DFT results

BaNi3Au2 [P6/mmm, #191] was studied in DFT-r2SCAN, where its worst-axis resistivity scaling figure of merit ρ0 × λ equals 21.9 ×10⁻¹⁶ Ω m² and its current spin polarization equals 39 %.

CaLaTi2O6 [Pc, #7] was studied in r2SCAN+U, where its Curie temperature equals 15 K, its mean-field transition temperature TMF equals 21 K, its ΘCW equals 21 K, its magnon band width equals 20 meV, its quadratic spin-wave dispersion coefficient equals 46 meV Å² and its Aex equals 0.16 pJ/m.

Ba6AgAu2 [Pnnm, #58] was studied in DFT-r2SCAN, where its average QTAIM charge of Ba equals 0.87 e, its average QTAIM charge of Ag equals -1.59 e and its average QTAIM charge of Au equals -1.81 e.

BaPd2Sb2 [I4/mmm, #139] was studied in r2SCAN+rVV10, where its mean Ba Bader volume equals 26.3 Å3, its mean Pd Bader volume equals 21.7 Å3 and its mean Sb Bader volume equals 26.6 Å3.

Within r2SCAN+rVV10, AgNb2PS10 [C2/c, #15] is found to have a shear modulus μ of 12.3 GPa, a modulus of elasticity of 31.9 GPa, a Poisson's ratio ν of 0.30, a ρ of 3.56 g/cm³, a bulk modulus B of 22.6 GPa and an A^U of 4.0.

Within r2SCAN+U, LiNi6O6F [I4/mmm] is found to have an effective mass of electrons of 1.50 m0.

Within DFT-r2SCAN, SrMn4Sb12 [Im-3, #204] is found to have a number of electrons in occupied 3d states per Mn atom of 5.6, an occupied Mn 3d band centre relative to EF of -3.33 eV, a number of electrons in occupied 5s states per Sb atom of 1.8, an occupied Sb 5s band centre relative to EF of -9.54 eV, a number of electrons in occupied 5p states per Sb atom of 3.5 and an occupied Sb 5p band centre relative to EF of -3.16 eV.

Cd2PaVO6 [R3, #146] was studied in DFT-r2SCAN, where its electron mass m* in the basal (ab) plane equals 0.76 m0 and its me*[001] equals 1.8 m0.

ThPt2Ge2 [P4/nmm, #129] was studied in DFT-r2SCAN, where its Pt–Ge nearest-neighbor distance equals 2.45 angstrom and its Th–Pt nearest-neighbor distance equals 3.28 angstrom.

Within DFT-r2SCAN, Pd3Zn10 [Cm, #8] is found to have a Pd–Zn nearest-neighbor distance of 2.54 angstrom and a dNN(Zn–Zn) of 2.57 angstrom.

LaZnIn3 [I4mm, #107] was studied in DFT-r2SCAN, where its density of states at the Fermi level equals 0.20 per eV per atom.

Within DFT-r2SCAN, ZrTa2Ir2Ga2 [R-3m] is found to have an incompressibility of 164 GPa.

Within DFT-HSE06, Ba2Zn2AsPO [Cm, #8] is found to have a computed bandgap of 1.56 eV.

Within DFT-r2SCAN, C40 VSi2 [P6422, #181] is found to have a volume dependence of the magnetic moment, ∂ln m/∂ln V of 6.20 and a bulk modulus B of 187 GPa. Experimentally, it has a bulk modulus of 167.2 GPa (single crystal, Hill average of measured single-crystal elastic constants).

Within r2SCAN+rVV10, Y(NH3)5(BH4)3 [P63] is found to have a volume of 9.3 Å3/atom.

Rb2TiPoS2 [Cmcm, #63] was studied in r2SCAN+rVV10, where its volume equals 31.0 Å3/atom.

Within DFT-r2SCAN, NbSnSb [Fddd] is found to have a dNN(Nb–Nb) of 2.83 angstrom, a Nb–Sn nearest-neighbor distance of 2.89 angstrom and a dNN(Sb–Sb) of 2.92 angstrom.

Mn2NbO3(PO4) [Cm, #8] was studied in r2SCAN+U, where its shear modulus μ equals 40.9 GPa, its modulus of elasticity equals 110 GPa, its Poisson's ratio ν equals 0.34, its ρ equals 4.08 g/cm³, its bulk modulus B equals 107 GPa and its A^U equals 1.2.

Within r2SCAN+U, RbNpO2(CO3) [Pmn21] is found to have a net magnetic moment μ of 0.25 Bohr magnetons per atom.

Within DFT-r2SCAN, Mg2TlIn [R-3m, #166] is found to have a volume of 23.8 Å3/atom.

Within DFT-r2SCAN, Cs2BaZn3F12 [R-3m, #166] is found to have a number of electrons in occupied 2p states per F atom of 5.7 and an occupied F 2p band centre relative to EF of -2.15 eV.

Within r2SCAN+U+rVV10, RbTl2MnCl6 [P21/c, #14] is found to have a Mn–Cl nearest-neighbor distance of 2.33 angstrom, a Tl–Cl nearest-neighbor distance of 3.05 angstrom and a Rb–Cl nearest-neighbor distance of 3.13 angstrom.

Within DFT-r2SCAN, K4La3BiO8 [R-3m, #166] is found to have a number of electrons in occupied 6s states per Bi atom of 1.8, a Bi 6s-band center vs. VBM (occupied states) of -8.38 eV, a number of electrons in occupied 6p states per Bi atom of 1.4, a Bi 6p-band center vs. VBM (occupied states) of -3.18 eV, a number of electrons in occupied 2p states per O atom of 4.9 and an O 2p-band center vs. VBM (occupied states) of -1.61 eV.

Within DFT-r2SCAN, A15 Nb3Os is found to have a Fermi-level DOS including spin-orbit effects of 0.67 per eV per atom and a cohesive energy Ec including the spin-orbit interaction of 7.03 eV per atom.

Ba3AgO [C2/m, #12] was studied in r2SCAN+rVV10, where its second-order elastic constant C46 equals 0.9 GPa.

Within DFT-r2SCAN, Mg5Ga2Sn2 [Cmce, #64] is found to have a number of electrons in occupied 5p states per Sn atom of 3.4 and an occupied Sn 5p band centre relative to EF of -2.40 eV.

Within r2SCAN+U+rVV10, TlMnInBr4 [P21/m] is found to have a conduction-band density-of-states effective mass of 0.89 m0, a conduction-band effective DOS at 300 K of 2.1e+19 cm⁻³, a ΔE to next CB (same spin) of 0.07 eV, a mh* of 1.9 m0, a density of states effective mass of holes of 2.3 m0 and a valence band effective density of states Nv at 300 K of 8.6e+19 cm⁻³.

Ba2CuSn2F14 [C2/c, #15] was studied in r2SCAN+U, where its volume equals 15.2 Å3/atom.

Y3CuTe2 [C2/m, #12] was studied in r2SCAN+rVV10, where its Fermi-level DOS including spin-orbit effects equals 0.78 per eV per atom.

Within r2SCAN+rVV10, C15H19NO [P-1, #2] is found to have an incompressibility of 11 GPa.

AgAlSbS4 [Imma, #74] was studied in DFT-r2SCAN, where its mean Ag Bader volume equals 21.9 Å3, its mean Al Bader volume equals 4.8 Å3, its mean Sb Bader volume equals 18.1 Å3 and its mean S Bader volume equals 25.7 Å3.

Fr2KLaF6 [Fm-3m] was studied in DFT-HSE06, where its computed bandgap equals 7.79 eV.